Calculated properties

Ca3BiCl3 (space group Pm-3m) / PBEsol / frequency of the lowest Γ-point optical mode (negative values denote imaginary frequencies): 40.13 cm^-1
Cu2FeSn (space group Amm2, orthorhombic), under 4 GPa / PBE / average volume per atom: 13.9 Å^3/atom
AgInNCl (space group R3m, rhombohedral) / PBE+D3(BJ) / formation energy per atom: -0.03 eV atom⁻¹
B2 LuAu (space group Pm-3m, cubic), ε_biax = -3% in the (111) plane / PET-OMat-S (machine-learned potential) / energy difference ΔE with respect to the unstrained lattice: 18.67 meV/atom / average in-plane normal stress (+ tensile, − compressive): -4.569 GPa
RhAgCd2 (space group Fm-3m, cubic) / PBE (remark: without LO-TO splitting) / highest optical phonon frequency at Γ: 154 cm^-1
Na2FBr (space group R-3m, rhombohedral) / HSE06@PBE / theoretical electronic band gap: 4.23 eV
PbHfO3 (space group Amm2) / WC / average volume per atom: 14.1 Å^3/atom; vs measured: PbHfO3 (Pbam): volume 14.10 Å³/atom (100 K, diffraction)
NiAs-type chromium(II) telluride, under +5.4% shear between [1-100] and [0001] / PBEsol / magnetic moment per atom: 1.91 μB/atom; vs measured: unstrained CrTe (B8_1 (NiAs type), P63/mmc): saturation moment per atom 1.23 μB (given as 2S)
face-centered cubic cobalt metal / r2SCAN / average volume per atom: 10.8 Å^3/atom; vs measured: volume 11.17 Å³/atom (diffraction)
ScPb2BiO6 (space group P4/mmm, tetragonal) / HSE06 / theoretical minimum direct energy gap: 1.114 eV
Ga2Al3P3As2 (space group Cm, monoclinic), ε_biax = -3% in the (100) plane / SevenNet-0 (machine-learned potential) / energy difference ΔE with respect to the unstrained lattice: 16.14 meV/atom / average in-plane normal stress (+ tensile, − compressive): -3.992 GPa
SnGe (space group I-4m2, tetragonal), under uniaxial strain of +1% in the [110] direction / PBEsol / DOS at EF: 0.439 states/eV per atom / average vF: 12.75 10⁵ m/s / energy difference ΔE with respect to the unstrained lattice: 0.836 meV/atom / uniaxial stress (+ tensile, − compressive): 1.152 GPa
strontium difluoride (space group Pnma, orthorhombic) / PBEsol (remark: doubtful: it includes the strain energy of another functional's geometry) / energy relative to the fluorite phase: 38.25 meV/atom
Ga3Al2As5 (space group R3m, rhombohedral) / LDA (remark: doubtful: it includes the strain energy of another functional's geometry) / formation energy per atom: -0.37 eV atom⁻¹
Pb2ZrNbO6 (space group R3m, rhombohedral) / MACE-MPA-0 (machine-learned potential) / formation energy per atom: -2.34 eV atom⁻¹
Li3Cu3PAs (space group P3m1, trigonal), +2% strain along [1-100], no Poisson relaxation / PBEsol / density of states N(E) averaged over approximately EF ± 0.2 eV: 0.059 states/eV per atom / energy difference ΔE with respect to the unstrained lattice: 1.571 meV/atom / uniaxial stress (+ tensile, − compressive): 1.764 GPa